Computed values

1. ZrTi₅N₆ (C2/m, #12), +2.4% axial strain along [100] at fixed cross-section: revTPSS D(E) averaged from about 0.4 eV below to about 0.4 eV above E_F 0.420 states/eV per atom
2. ScGe2SbSe5 (P3m1), -1.5% biaxial strain in the (0001) plane: rev-vdW-DF2 hole effective mass m_h* harmonically averaged over directions 0.823 m₀, elastic strain energy 3.706 meV/atom, avg. in-plane stress (+ = tension) -1.625 GPa
3. Zr₂HfSiO₈ (Cmmm, #65): MACE-MPA-0 (machine-learned potential) bulk modulus B_0 199 GPa
4. TiSi3Ge4 (P-43m): GGA-PBE bulk modulus B_0 67 GPa
5. TiNbAl₂ (Pmmm, #47): MACE-MPA-0 (machine-learned potential) (remark: without LO-TO splitting) highest phonon wavenumber at q = 0 (without LO–TO splitting) 305 cm^-1
6. Y₂GeSiO₇ (Cm, #8), (001)-plane biaxial strain: +2%, cell clamped out of plane: GGA-PBEsol mean nearest-neighbour distance 1.800 angstrom, shortest O nearest-neighbour distance 1.651 angstrom, longest O–X distance (X = first-shell neighbor) 1.766 angstrom
7. ZrSi2O6 (C2): HSE06@PBE calculated min. direct gap 7.100 eV
8. SrB₆ (Pm-3m, #221): GGA-PBE (remark: without LO-TO splitting) highest phonon wavenumber at q = 0 (without LO–TO splitting) 1201 cm^-1
9. W₂MoS₄Se₂, 2D sheet, ε_biax = +3% in plane: LDA elastic strain energy 26.53 meV/atom, mean in-plane stress (σ_xx + σ_yy)/2 (negative in compression) 4.690 N/m
10. TaNbO₅ (Pm, #6), +1.2% (010) biaxial strain: GGA-PBE volume per atom 14.4 Å³ per atom
11. Ba₂BiTaO₆ (P4/mmm, #123), at 8 GPa: GGA-PBE cell parameter a 4.242 angstrom, lattice constant c 8.505 angstrom, density 8.253 g/cm^3, mean nearest-neighbour distance 2.235 angstrom, shortest O nearest-neighbour distance 1.922 angstrom, longest O–X distance (X = first-shell neighbor) 2.121 angstrom
12. W2MoSi4Ge2 (C2), -3.6% biaxial strain in the (001) plane: GGA-PBE cell parameter a 4.515 angstrom, b lattice parameter 7.858 angstrom, lattice constant c 6.880 angstrom, density 9.812 g/cm^3, mean nearest-neighbour distance 2.588 angstrom, shortest W nearest-neighbour distance 2.591 angstrom
13. CaPd₂Si₂ (I4/mmm, #139): LDA (remark: doubtful: it includes the strain energy of another functional's geometry) enthalpy of formation -0.84 eV/atom
14. BaSnS₃ (P6₃/mmc, #194): MACE-MPA-0 (machine-learned potential) volume per atom 26.6 Å³ per atom
15. BaCaSi₄ (P2/m, #10), +1% [010] uniaxial strain: GGA-PBE longest Si–X distance (X = first-shell neighbor) 2.478 angstrom, mean transverse normal strain -0.319 %
16. Cs₂ClBr (P4/mmm, #123): MACE-MPA-0 (machine-learned potential) bulk modulus B_0 14 GPa
17. Ga₄Se₃S (R3m, #160): BLYP+D3(BJ) (remark: without LO-TO splitting) highest phonon wavenumber at q = 0 (without LO–TO splitting) 325 cm^-1; vs experimental value: Ga4Se3S (alloy, P-6m2): highest zone-centre phonon = 324.9 cm⁻¹ (300 K, Raman scattering)
18. HgTe (P3₂21, #154): PET-MAD-S 1.6 (machine-learned potential) softest optical mode frequency at q = 0 (negative if unstable) 21.23 cm^-1
19. WC-type NbN, in the WN lattice: rSCAN D(E) averaged from about 0.2 eV below to about 0.2 eV above E_F 0.079 states/eV per atom
20. BiSb₃SeTe₅ (Cm, #8): PBE+D3(BJ) volume per atom 31.1 Å³ per atom
21. In4PAs2Sb (Pmm2), +2.4% biaxial strain in the (001) plane: GGA-PBEsol elastic strain energy 6.943 meV/atom, avg. in-plane stress (+ = tension) 1.524 GPa
22. YScSi₂O₇ (C2, #5): GGA-PBEsol shortest Sc nearest-neighbour distance 2.095 angstrom, longest Sc–X distance (X = first-shell neighbor) 2.137 angstrom
23. TaHfSe₄ (P-6m2, #187), in the TaMoSe₄ lattice: LAK D(E) averaged from about 0.2 eV below to about 0.2 eV above E_F 0.409 states/eV per atom
24. PbZrBr₆ (P312, #149): rev-vdW-DF2 Voigt–Reuss–Hill shear modulus 4.32 GPa, aggregate Young's modulus Y (VRH) 11.40 GPa, C11 21.23 GPa, C12 11.71 GPa, C13 2.81 GPa
25. BaSrHf₂O₆ (P4/mmm, #123): HSE06@PBE calculated energy band gap 5.41 eV
26. Zn₂ZrTiO₆ (C2/m, #12), +2% (001) biaxial strain: GGA-PBE average electron effective mass 1.26 m₀
27. Sn₅ZnO₆ (Pmm2, #25): PBE+D3(BJ) volume per atom 17.3 Å³ per atom
28. Sr₂ZrSnO₆ (P4/mmm, #123): GGA-PBEsol enthalpy of formation -2.85 eV/atom
29. HfTa (Cmmm), +3% shear strain between [001] and [010]: GGA-PBEsol D(E) averaged from about 0.2 eV below to about 0.2 eV above E_F 1.696 states/eV per atom, mean magnitude of the group velocity on the Fermi surface 4.016 10⁵ m/s
30. PbHgSeTe (P3m1, #156): PET-OMat-S (machine-learned potential) volume per atom 39.3 Å³ per atom
31. HfTi₆N₇ (C2/m, #12), -2.4% axial strain along [001] at fixed cross-section: GFN1-xTB (tight binding) elastic strain energy 5.634 meV/atom, stress along the uniaxial loading direction (positive for tension) -9.276 GPa
32. NiMn₆SnO₁₂ (Cm, #8): r²SCAN highest spin magnetic moment among all atomic sites 3.860 μ_B